Calculated properties

Co5Fe [P-3m1, No. 164] by DFT (PBEsol) (remark: doubtful: it includes the strain energy of another functional's geometry) => formation energy 0.05 eV per atom
YbSi [Cmcm], +2% biaxial strain in the (100) plane by DFT (PBE) (remark: doubtful) => density of states within about 0.2 eV of the Fermi level 0.399 states/eV per atom, mean Fermi velocity 4.140 10⁵ m/s, energy relative to the unstrained cell 6.480 meV/atom
rhombohedral barium titanium oxide by DFT (PBE) => volume 13.5 Å³ per atom [measured: volume = 12.85 Å³/atom (diffraction)]
ZnBeSeTe [Pmm2, No. 25], (100) biaxial strain, ε_∥ = +3.6%, ε_⊥ = 0 by PBE+D3(BJ) => mean distance to the nearest neighbour 2.472 Å, shortest distance from Se to its first shell of neighbours 2.420 Å, longest distance from Se to its first shell of neighbours 2.461 Å
MoCSi [I4mm, No. 107], (001) in-plane biaxial strain of +0.8% by DFT (PBEsol) => lattice constant a 2.899 Å, lattice constant c 8.240 Å, density 6.523 g/cm³, mean distance to the nearest neighbour 2.257 Å, shortest distance from C to its first shell of neighbours 2.182 Å, longest distance from C to its first shell of neighbours 2.182 Å
NiCo [P4/mmm, No. 123], (001) in-plane biaxial strain of -0.75% by EAM (force field) => volume 11.2 Å³ per atom
Cu4PAs [P4mm, No. 99] by DFT (PBEsol) => density 7.589 g/cm³, mean distance to the nearest neighbour 2.361 Å, lattice constant a 3.694 Å, lattice constant c 5.776 Å, mean distance from the P site to its 9 nearest neighbours 2.495 Å
PbSi4C5 [R3m, No. 160], ε = +1% along [0001], all other strain components zero by GFN1-xTB (tight binding) => calculated band gap 1.33 eV
B5NP2As2 [R3m, No. 160] by MACE-MPA-0 (machine-learned potential) => lowest optical phonon at the zone centre (negative if imaginary) 88.15 cm⁻¹
Hf3Zr4N7 [C2/m], +2% biaxial strain in the (100) plane by DFT-LDA => calculated band gap 0.00 eV
W2S3Se, sheet, +0.5% uniaxial strain in its plane, at right angles to a shortest lattice vector by DFT (PBEsol) (remark: doubtful) => electron affinity 3.56 eV
TaPb2FeO6 [Fm-3m, No. 225], uniaxial strain ∥ [001]: -2% by PET-OMat-S (machine-learned potential) (remark: not the ground state) => energy relative to the unstrained cell 2.803 meV/atom, uniaxial stress, positive in tension -3.866 GPa
MoWTe4 [P-6m2, No. 187] by HSE06@PBE => calculated band gap 1.15 eV
Pd (palladium) [Fm-3m, No. 225] by MEAM (force field) => volume 14.7 Å³ per atom [measured: volume = 14.71 Å³/atom (diffraction)]
MoZrNb2O8 [Pmm2, No. 25], uniaxial strain ∥ [010]: +3% by MACE-MPA-0 (machine-learned potential) => energy relative to the unstrained cell 4.616 meV/atom, uniaxial stress, positive in tension 4.370 GPa
Li3As [Fm-3m] by DFT (PBE) => lowest optical phonon at the zone centre (negative if imaginary) 180.2 cm⁻¹
ZrGe2SiSe8 [C2/m, No. 12] by r2SCAN meta-GGA => density of states within about 0.4 eV of the Fermi level 0.246 states/eV per atom
NbS2Cl2, ultrathin sheet by DFT-LDA => calculated band gap 1.64 eV
Ge3Si [R3m], -2% biaxial strain in the (10-10) plane by GFN1-xTB (tight binding) => volume 23.2 Å³ per atom
MnSbS3 [C2/m, No. 12] by rev-vdW-DF2 => volume 20.9 Å³ per atom
TaSbO5 [P1, No. 1], P1 configuration, 33% heteroatomic pairs by r2SCAN meta-GGA => volume 13.7 Å³ per atom
PdPtSi2 [P2_1, No. 4] by r2SCAN meta-GGA => density 9.931 g/cm³, mean distance to the nearest neighbour 2.426 Å, lattice constant a 3.555 Å, lattice constant b 6.022 Å, lattice constant c 5.586 Å, β of the conventional cell 90.01 °
TiNb2HfO8 [Pm, No. 6] by r2SCAN meta-GGA => volume 11.6 Å³ per atom
demicheleite-(Br) (bismuth sulfide bromide), uniaxial strain ∥ [010]: +3.6% by DFT-LDA (remark: doubtful) => hole mass (harmonic mean over directions) 1.434 m_e
FePd [Pm-3m, No. 221] by r2SCAN meta-GGA (remark: not the ground state) => volume 14.0 Å³ per atom
NbRb3O8 [I-42m, No. 121] by DFT (PBEsol) => calculated band gap 2.81 eV
Al (aluminum) [Fm-3m, No. 225], pressure: 8 GPa by DFT (PBE) => density of states within about 0.2 eV of the Fermi level 0.361 states/eV per atom, mean Fermi velocity 14.65 10⁵ m/s
Sn2CuAg5 [Pm, No. 6], uniaxial strain ∥ [100]: -0.5% by DFT (PBEsol) => lattice constant a 5.021 Å, lattice constant b 4.712 Å, lattice constant c 5.908 Å, density 9.982 g/cm³, mean distance to the nearest neighbour 2.844 Å, shortest distance from Sn to its first shell of neighbours 2.813 Å
VCdRbF6 [Imma, No. 74] by PBE+U => net magnetic moment 0.00 μB per atom
LiNaI6O16 [P-4, No. 81], (100) in-plane biaxial strain of +0.8% by DFT (PBE) (remark: doubtful: the cell may not be fully relaxed) => energy relative to the unstrained cell 0.203 meV/atom, mean in-plane stress, positive in tension 0.272 GPa
Mg2PtPb [P63/mmc], at 2 GPa by DFT (PBEsol) => change in volume -2.341 %
Al2YLaO6 [R32, No. 155], (0001) in-plane biaxial strain of +2.4% by PBE0@PBE => calculated smallest direct gap 7.398 eV